Simulation summary

At the HSE06 level, wurtzite beryllium monoxide (+2.25% [0001]/[11-20] shear strain) shows a computed minimum direct energy gap of 9.465 eV. Measurements on unstrained BeO (wurtzite, P63mc) find a band gap of 10.6 eV.
According to PBEsol, wurtzite ZnTe (P63mc) (remark: without LO-TO splitting) has a highest-frequency Γ mode without LO–TO splitting of 187 cm-1. Measurements on ZnTe (zinc blende, F-43m) find a highest zone-centre phonon of 177 cm⁻¹ (single crystal, 300 K, off-resonance Raman).
At the MS2 level, Sn3Pb3C4Ge2 (P3m1) (remark: doubtful: the average over energy may be far from the value at the Fermi level itself, and can even change the other way) shows a density of states within about 0.4 eV of the Fermi energy of 0.205 states/eV per atom.
According to WC, dhcp aluminium has a frequency of the lowest Γ-point optical mode (negative values denote imaginary frequencies) of 83.62 cm-1.
At the MACE-MPA-0 (machine-learned potential) level, Bi4Cd3Nb2 (P-43m) shows a polycrystalline longitudinal sound velocity of 2.710 km/s, a transverse acoustic velocity v_T in polycrystalline form of 1.011 km/s and a Debye temperature from elastic constants of 107.9 K.
According to PBEsol, InAs (Pa-3) has an a-axis length of 7.422 Å, a density ρ of 6.165 g/cm³ and an average distance from each atom to its closest neighbor of 2.622 Å. When InAs (F-43m) is measured, the density is 5.68 g/cm³ (300 K).
At the SevenNet-l3i5 (machine-learned potential) level, In9ScLa2 (P-3m1) ((0001) biaxial strain, ε = +3%) shows an E_strained − E_unstrained of 8.865 meV per atom and an average in-plane stress (tensile positive) of 1.754 GPa.
According to SCAN, Mo4Nb3 (C2/m) (remark: doubtful: it includes the strain energy of another functional's geometry) has an E_form of -0.11 eV per atom.